| formula | space group | case | measured | method | result |
|---|---|---|---|---|---|
| NiPt2P6 | Pnnm | - | - | r2SCAN meta-GGA | formation energy -0.63 eV/atom |
| KCu3S2 | P-3m1 | - | KCu3S2 (C2/m): band gap = 1.46 eV (powder, UV-vis absorption) | DD-r²SCANH with spin-orbit coupling | calculated band gap 2.71 eV |
| VPt8 | I4/mmm | (110) facet | - | DFT (PBEsol) | work function 5.53 eV |
| Na3Ge3SbSi2O14 | P321 | - | - | r2SCAN meta-GGA | formation energy -2.16 eV/atom |